Crystal, Symmetry, Case, experiment, Functional, Remark, Result
rock-salt CsBr, Fm-3m, -, -, PET-OMAD-S (machine-learned potential), -, volume per atom 46.4 Å³/atom
LaGaSc2O6, R3, -2.4% biaxial strain in the (10-10) plane, -, PBE, -, length of lattice vector c 13.89 Å; crystallographic density Dx 5.463 g cm⁻³; mean distance to the closest neighbouring atom 2.042 Å; smallest first-neighbour distance of scandium 2.034 Å; longest Sc–X distance (X = first-shell neighbor) 2.206 Å; (10-10) out-of-plane strain 2.101 %
ordered HgS0.5Se0.5, P-4m2, +1% uniaxial strain along [001], -, PBEsol, -, lowest Γ-point phonon frequency excluding acoustic modes (imaginary reported as negative) 18.63 cm^-1
Cd2STe, R-3m, -, -, PBEsol, -, electronic DOS in a window of about ±0.2 eV centered on the Fermi energy 0.272 states/eV per atom; average Fermi velocity 4.880 10⁵ m/s
Cd4HfSnO8, P2/m, -, -, PBEsol, -, CBM effective mass 0.17 m₀
MgCdHgSe3, P3m1, -, -, PBEsol, doubtful: the gap is so narrow that the bands may be inverted, hole effective mass mh* harmonically averaged over directions 0.097 m₀
Ti5CN4, R-3m, -1% biaxial strain in the (11-20) plane, -, PBEsol, -, volume per atom 9.3 Å³/atom
Au3TaSe2Te2, Cmm2, -, -, PBEsol, -, hole effective mass mh* harmonically averaged over directions 0.295 m₀; polycrystalline shear modulus in the Voigt-Reuss-Hill approximation 17.86 GPa; Young's modulus (Voigt–Reuss–Hill average) 45.48 GPa; νH 0.274; longitudinal sound speed in the polycrystalline material 2.569 km/s
ordered Mg0.25Zn0.75O, I-42m, "+1.5% biaxial strain in the (001) plane, other dimensions held", "Mg0.25Zn0.75O (alloy, P63mc): band gap = 3.83 eV (film, optical absorption)", HSE06@PBE, -, calculated smallest valence-to-conduction band gap at the same k-point 2.869 eV
Ga2LuAlO6, R3, -1% uniaxial strain along [0001], -, PBE, -, calculated smallest valence-to-conduction band gap at the same k-point 3.394 eV
Cd3SSeTe, P3m1, -, -, PBEsol, doubtful, elastic constant C44 12.64 GPa; νH 0.384; longitudinal sound speed in the polycrystalline material 3.472 km/s; transverse elastic wave velocity in the polycrystal 1.507 km/s; Debye temperature from elastic constants 164.9 K
Ga2AlSb3, P3m1, +1% biaxial strain in the (10-10) plane, -, PET-MAD-S 1.6 (machine-learned potential), -, total energy per atom referenced to zero strain 2.033 meV per atom; mean in-plane stress (negative in compression) 1.075 GPa